Compound	Space group	System	Theory	Result	observed
perovskite potassium zinc fluoride	-	at a pressure of 3 GPa	PBEsol	modulus of rigidity (Hill average) 40.16 GPa; VRH-averaged elastic modulus E 105.5 GPa; C11 162.7 GPa; C12 60.38 GPa; C44 34.14 GPa	KZnF3 (Pm-3m) at ambient pressure: shear modulus = 39.2 GPa (Voigt average of measured elastic constants), C11 = 134.5 GPa, C12 = 52.7 GPa, C44 = 38.1 GPa
fluorite CdF2	Fm-3m	-	LDA	modulus of rigidity (Hill average) 35.92 GPa; VRH-averaged elastic modulus E 98.49 GPa; C11 203.6 GPa; C12 88.75 GPa; C44 25.99 GPa	shear modulus = 32.62 GPa (fluorite, 295 K, Hill average of single-crystal constants, ultrasonic pulse), C11 = 182.7 GPa (fluorite, single crystal, 300 K, ultrasonic), C12 = 66.2 GPa (fluorite, single crystal, 295 K), C44 = 21.8 GPa (cubic)
ScBi (scandium bismuthide)	Fm-3m	using the ScSb cell parameters	PET-OMAD-S (machine-learned potential)	modulus of rigidity (Hill average) 40.28 GPa; VRH-averaged elastic modulus E 104.0 GPa; C11 201.7 GPa; C12 23.13 GPa; C44 22.09 GPa; νH 0.290	-
YPtSb (yttrium platinum antimonide)	F-43m	-	PET-OMAD-S (machine-learned potential)	modulus of rigidity (Hill average) 52.45 GPa; VRH-averaged elastic modulus E 134.8 GPa; C11 169.9 GPa; C12 71.99 GPa; C44 54.91 GPa; νH 0.285	-
Ba1 Ga1 H1 Sn1	P3m1	-	PBEsol	modulus of rigidity (Hill average) 32.31 GPa; VRH-averaged elastic modulus E 77.12 GPa; C11 109.4 GPa; C12 23.05 GPa; C13 22.26 GPa	-
wurtzite InAs	P63mc	-	PET-OMAD-S (machine-learned potential)	modulus of rigidity (Hill average) 24.34 GPa; VRH-averaged elastic modulus E 63.20 GPa; C11 85.89 GPa; C12 39.14 GPa; C13 30.41 GPa; C33 98.50 GPa	InAs (F-43m): shear modulus = 29.5 GPa (isotropic average of measured elastic constants), Young's modulus = 74 GPa
Au	Fm-3m	at 1.5 GPa	PET-OMAD-S (machine-learned potential)	modulus of rigidity (Hill average) 19.21 GPa; VRH-averaged elastic modulus E 55.53 GPa; C11 185.2 GPa; C12 159.7 GPa; C44 25.24 GPa; νH 0.445	Au (Fm-3m) at ambient pressure: shear modulus = 28.2 GPa (polycrystal), Young's modulus = 80 GPa, C11 = 186 GPa (single crystal, 298 K, adiabatic), Poisson's ratio = 0.42; Au (fcc, Fm-3m) at ambient pressure: C12 = 157 GPa, C44 = 42 GPa
Al3 B1 N2 P2	P-4m2	-	PBEsol	modulus of rigidity (Hill average) 92.82 GPa; VRH-averaged elastic modulus E 231.3 GPa; C11 302.1 GPa; C12 45.14 GPa; C13 115.3 GPa	-